Calculated properties

* GaPO4 [I-4, No. 82], (100) facet, thickness t = 4.9 Å: DFT-r2SCAN ionization potential 8.6 eV
* CsNa2BO3, (100) film, about 9 Å thick: PBE0@PBE ionization potential 5.7 eV
* Mg6SiGe2 [Immm, No. 71], (100) facet, thickness t = 9.1 Å: DFT-HSE06 ionization potential 4.1 eV
* NaBiSSe [R3m, No. 160], (11-20) facet, thickness t = 8.2 Å: DFT-PBEsol ionization potential 4.8 eV
* WSSe, Cr replacing W (CrW) in a sheet, x_Cr = 8.33%: DFT-PBEsol (remark: doubtful) ionization potential 5.1 eV
* HfGeTe4 [Cmc21], (110) surface, 3.8 Å film: DFT-PBE ionization potential 5.0 eV
* zinc blende CdTe, (110) facet, thickness t = 6.9 Å: HSE06@PBE ionization potential 5.7 eV; vs experiment: ionisation energy 5.78 eV ((110) face)
* Al3BP4, two-dimensional (2D) nanosheet: DFT-PBEsol ionization potential 5.4 eV
* ordered Mg0.5Zn0.5O [R-3m, No. 166], (10-10) facet, thickness t = 5.2 Å: DFT-PBEsol ionization potential 4.1 eV
* Cd2Mn3Te5 [R3m, No. 160], (11-20) facet, thickness t = 9.0 Å: DFT-PBE (remark: not the ground state) ionization potential 4.6 eV
* sphalerite-type CdSe, (110) facet, thickness t = 12.9 Å: DFT-PBE ionization potential 5.7 eV; vs experiment: CdSe (phase not stated): ionisation energy 6.62 eV (single crystal, (110) face, 1x1 surface)
* YScInN3 [P3m1, No. 156], (11-20) facet, thickness t = 10.1 Å: DFT-PBE ionization potential 3.7 eV
* CdI2-type MgI2, two-dimensional (2D) nanosheet, 1-layer slab: rev-vdW-DF2 ionization potential 6.5 eV
* C [Fd-3m], (111) surface, 22.7 Å film, hydrogen-capped: PBE0@PBE ionization potential 4.3 eV
* GeBiSbSe4 [R3m, No. 160], two-dimensional (2D) nanosheet, 1-layer slab: rev-vdW-DF2 (remark: doubtful) ionization potential 5.1 eV
* ordered WS0.5Se1.5 [P2/m, No. 10], two-dimensional (2D) nanosheet, 1-layer slab: rev-vdW-DF2 (remark: doubtful) ionization potential 5.2 eV
* WS2, two-dimensional (2D) nanosheet: DFT (LDA) ionization potential 6.0 eV
* ScInGa2O6 [P-3m1, No. 164], (10-10) facet, thickness t = 8.6 Å: DFT-PBE ionization potential 6.4 eV
* Mg3SSe2 [P-3m1, No. 164], (10-10) facet, thickness t = 13.1 Å: LAK ionization potential 4.7 eV
* LiSi2N3 [Cmc21], (110) surface, 9.2 Å film: DFT-PBE ionization potential 5.5 eV
* Hf3S5Se [Cm, No. 8], two-dimensional (2D) nanosheet, 1-layer slab: HSE06@PBE ionization potential 6.6 eV
* GeS [R3m, No. 160], (11-20) facet, thickness t = 15.0 Å: DFT-PBEsol ionization potential 4.8 eV; vs experiment: GeS (orthorhombic (GeS-type, Pnma)): ionisation energy 5.7 eV (photoemission)
* ordered Sr0.5Ca0.5TiO3 [I-42m, No. 121], (100) facet, thickness t = 5.4 Å: DFT-PBEsol ionization potential 5.7 eV
* GeSi2N4 [P21/m, No. 11], (010) facet, thickness t = 4.4 Å: PBE+D3(BJ) ionization potential 6.0 eV
* ZrSSe [P-3m1, No. 164], two-dimensional (2D) nanosheet, 2-layer: DFT (LDA) ionization potential 5.9 eV
* Al2O3 [R3m, No. 160], (11-20) facet, thickness t = 7.5 Å: AM05 ionization potential 6.7 eV
* GaAlO3 [Pmn21, No. 31], (100) facet, thickness t = 10.7 Å: DFT-PBE (remark: doubtful: the cells may differ in a second way, such as a distortion that only some of them made, so their differences needn't come from the stated change) ionization potential 6.8 eV
* ordered Hf0.5Zr0.5SnN2Cl2, two-dimensional (2D) nanosheet: DFT-PBEsol ionization potential 7.0 eV
* ordered ZnS0.5Se0.5 [R3m, No. 160], (11-20) facet, thickness t = 5.9 Å: DFT (LDA) ionization potential 5.9 eV
* 3R-MoSe2 [R3m], sheet, 3 layers: PBE+D3(BJ) (remark: doubtful) ionization potential 5.0 eV
* SnPtSe4 [P2/c, No. 13], two-dimensional (2D) nanosheet, 2-layer: rev-vdW-DF2 ionization potential 5.9 eV
* YSc2N3 [Immm, No. 71], (010) facet, thickness t = 7.0 Å: DFT-HSE06 ionization potential 3.9 eV